First-principles data

revTPSS run on Pb2HfNbSe6 [P4/mmm] finished: volume per atom = 26.6 Å3/atom
LDA run on ZrGe [Pnma], at 4 GPa finished: volume per atom = 17.6 Å3/atom
r2SCAN run on Ag2MgSiO4 [I-4] finished: volume per atom = 12.9 Å3/atom
PBEsol run on Na2GeBr3Cl2I [Cm] finished: volume per atom = 29.5 Å3/atom
PBEsol run on In3Te2S2 [C2/m] finished: volume per atom = 27.6 Å3/atom
PBEsol run on Zr2Ga3 [Cmcm] finished: volume per atom = 18.0 Å3/atom [experiment: Zr2Ga3 (Fdd2): volume = 17.85 Å³/atom (diffraction)]
MACE-MPA-0+D3(BJ) (machine-learned potential) run on Zn2Cd2SSeTe2 [Amm2], -0.8% biaxial strain in the (001) plane finished: volume per atom = 27.4 Å3/atom
r²SCAN+D3(BJ) run on SnGeSeTe3 [Cmc21] finished: volume per atom = 29.7 Å3/atom
HSE06 run on Ag4CuCl5 [R3m], +1.6% biaxial strain in the (0001) plane finished: volume per atom = 26.2 Å3/atom
PET-OMat-S (machine-learned potential) run on VMoPd10 [C2/m] finished: volume per atom = 15.1 Å3/atom
SevenNet-l3i5 (machine-learned potential) run on TlYbF3 [Pm-3m] finished: volume per atom = 17.7 Å3/atom
PET-OMat-S (machine-learned potential) run on Co4CuSe8 [F-43m], -1.2% uniaxial strain along [001] finished: volume per atom = 18.9 Å3/atom
PET-MAD-S 1.6 (machine-learned potential) run on BaZnPb6 [P4/mmm] finished: volume per atom = 33.6 Å3/atom
HSE06 run on NaAlTe2 [I-42d] finished: volume per atom = 34.0 Å3/atom
rev-vdW-DF2 run on MgCdSn4O6 [Pm], -2% biaxial strain in the (001) plane finished: volume per atom = 17.8 Å3/atom
PBEsol run on A15 V3Pd [Pm-3n], +0.5% uniaxial strain along [111] finished: volume per atom = 13.4 Å3/atom [experiment: unstrained V3Pd (Pm-3n): volume = 14.07 Å³/atom (diffraction)]